Calculated properties

We ran r2SCAN meta-GGA on A15 Nb3Si (Pm-3n) (+2.4% biaxial strain in the (111) plane, other dimensions held) and found that its reflectance at 589 nm is 58.16 %, its refractive index at 589 nm is 3.818, its extinction coefficient at 589 nm is 3.645, its refractive index at 193 nm is 1.951 and its extinction coefficient at 193 nm is 2.495.
When stishovite (SiO2) (P42/mnm) is calculated with r2SCAN meta-GGA (remark: doubtful), the energy relative to the Fd-3m structure is 119.2 meV/atom.
We ran DFT (PBEsol) on gamma′-TiCo3 (-0.75% uniaxial strain along [111]) (remark: doubtful) and found that its lattice constant a is 3.526 Å, its density is 8.511 g/cm³, its longest distance from Ti to its first shell of neighbours is 2.495 Å and its mean transverse strain is -0.506 %. In experiments on unstrained TiCo3 (Pm-3m), a = 3.614 Å (diffraction).
When W2MoCo3 (Pmm2) is calculated with WC, the density of states within about 0.2 eV of the Fermi level is 1.155 states/eV per atom.
We ran PET-OMat-S (machine-learned potential) on In3Ag2Co2Sb3 (P3m1) and found that its elastic constant C44 is 28.58 GPa, its Poisson's ratio (Hill average) is 0.342, its longitudinal speed of sound in a polycrystal is 3.480 km/s, its transverse speed of sound in a polycrystal is 1.707 km/s and its elastic Debye temperature is 203.7 K.
When Co4NiCu3 (R-3m) (at 2.5 GPa) is calculated with DFT (PBEsol), the density of states within about 0.2 eV of the Fermi level is 1.038 states/eV per atom, the spin polarisation near the Fermi level is -70.58 % and the largest spin moment on one atom is 1.637 μB.
We ran GW (G0W0@r2SCAN) on Rb2CdGeSe4 (I-4) and found that its onset of strong absorption (10 per μm) is 3.631 eV, its reflectance at 589 nm is 15.23 %, its refractive index at 589 nm is 2.280, its extinction coefficient at 589 nm is 0.000, its refractive index at 193 nm is 2.506 and its extinction coefficient at 193 nm is 1.270.
We ran HSE06 hybrid DFT on MnS (P63mc) (remark: not the ground state) and found that its magnetic moment is 2.50 μB/atom.